Crystal, Symmetry, System, experimental value, Functional, Remark, Result
SrCrTeO6, C2, -, -, r²SCAN+U, -, largest local moment 1.68 μ_B; spontaneous magnetization 0.00 T; energy gain of the FM state over the most stable alternative spin configuration -2 meV per magnetic atom
IrLa2O6, #19, -, -, r2SCAN meta-GGA, -, cell volume per atom 14.8 Å3/atom
BiAg3Se4, #12, -, -, r2SCAN meta-GGA, -, cell volume per atom 23.3 Å3/atom
Al2GeSe, I-42d, -, -, "the study of doping limits (r²SCAN+rVV10, against HSE06's band edges)", -, depth of the n-type pinning level below the bottom of the conduction band 0.24 eV; p-type Fermi level limit above Ev 0.36 eV; minimum of the electron and hole doping limits 0.24 eV
Sn3CoFe2(110) slab, #65, -, -, r2SCAN meta-GGA, -, surface energy σ 0.91 J/m²
PbCaTeO6, #149, -, -, r²SCAN+rVV10, -, magnetization M 0.00 μB per atom
VLiCs2O4, #36, -, "optical gap = 3.7 eV (at an unstated temperature, by diffuse reflectance, on a polycrystalline sample)", HSE06 hybrid DFT, -, calculated bandgap energy 5.64 eV
FeSbTe, #14, no spin, -, r2SCAN meta-GGA, -, formation energy 0.02 eV atom⁻¹
Pd4B(001) slab, #15, -, -, RPBE, "on (001), next to Pd", "activation barrier Ea for dissociating gaseous O2 on the surface, calculated with the RPBE functional 0.30 eV"
BeTa(001) slab, #63, -, -, r2SCAN meta-GGA, -, surface energy σ 3.06 J/m²
Ta2Sr4O9, #165, -, -, r2SCAN meta-GGA, -, compression modulus 107 GPa
EuCa3O4, #166, -, -, r²SCAN+rVV10, -, density ρ 4.91 g/cm^3; E_hull (compound itself excluded from the hull) 23 meV per atom; E_coh 5.77 eV atom⁻¹; total density of states (TDOS) at EF 0.17 per eV per atom
lakargiite (ZrCaO3), -, (112) surface plane, -, r²SCAN+U, -, surface energy σ 1.37 J/m²
UCuF6, #148, -, -, r²SCAN+rVV10, -, density ρ 5.97 g/cm^3; E_hull (compound itself excluded from the hull) 53 meV per atom; E_coh 5.10 eV atom⁻¹
AlTi4Te8, F-43m, -, -, r²SCAN+rVV10, -, cell volume per atom 27.5 Å3/atom
SmSb3Se6, #11, -, -, r²SCAN+rVV10, -, formation energy -0.77 eV atom⁻¹
WInO4, #65, -, -, r²SCAN+rVV10, -, formation energy -2.08 eV atom⁻¹
CrBi7Si8O28, #1, -, -, r2SCAN meta-GGA, -, cell volume per atom 13.1 Å3/atom
GaAlAsP, R3m, (11-20) surface, -, r²SCAN+rVV10, -, ionisation energy 5.57 eV
RuLaSi3, #107, -, -, r2SCAN meta-GGA, -, formation energy -0.73 eV atom⁻¹
HgLiAsO4, #82, -, -, optB86b-vdW, -, formation energy -1.31 eV atom⁻¹
HfK2F6, #15, -, -, r²SCAN+rVV10, -, formation energy -3.76 eV atom⁻¹
BiAuPd2, #225, -, -, r2SCAN meta-GGA, -, density ρ 14.10 g/cm^3; E_coh 3.67 eV atom⁻¹; total density of states (TDOS) at EF 0.33 per eV per atom
Y7Sn3C2, I4/mmm, (001) surface, -, r²SCAN+rVV10, -, surface energy σ 0.77 J/m²
InScO, #166, -, -, r2SCAN meta-GGA, -, magnetization M 0.00 μB per atom
HfLi2O3, #15, -, "formation enthalpy = -1774 kJ/mol (monoclinic, 298 K)", r²SCAN+rVV10, -, formation energy -3.04 eV atom⁻¹
Ag2Ba2Te3, #12, -, -, "an optimally tuned hybrid (PBE-based, with a spin-orbit correction)", -, min. direct gap minus Eg (optimally tuned hybrid DFT) 0.13 eV
Sn16In31CoSe16(001) slab, #3, -, -, r²SCAN+rVV10, -, surface energy σ 0.65 J/m²
Ga2Mg3Ge3(001) slab, #62, -, -, r2SCAN meta-GGA, -, surface energy σ 0.65 J/m²
AlCuSeS, #24, -, -, r2SCAN meta-GGA, -, magnetization M 0.00 μB per atom
ZnIrSr2(0001) slab, #160, -, -, r²SCAN+rVV10, -, surface energy σ 0.28 J/m²
MgZnS2, Pna21, (010) surface, -, r2SCAN meta-GGA, -, ionization potential (semilocal DFT) 6.58 eV; depth of the conduction band minimum below the vacuum level in semilocal DFT 3.15 eV